Hf2RuSi2 in C2/m, cobalt substituting for ruthenium, site fraction 1/6 / AM05 / DOS within ~0.4 eV of E_F 0.510 states/eV per atom
HoTiGe in P4/nmm / PBEsol+SOC / DOS within ~0.2 eV of E_F 1.885 states/eV per atom / largest on-site spin moment 3.489 μB / largest orbital moment magnitude on any atom 3.654 μB; vs expt.: ordered moment 10 μB (for Ho, at 2 K, by neutron diffraction, on a powder)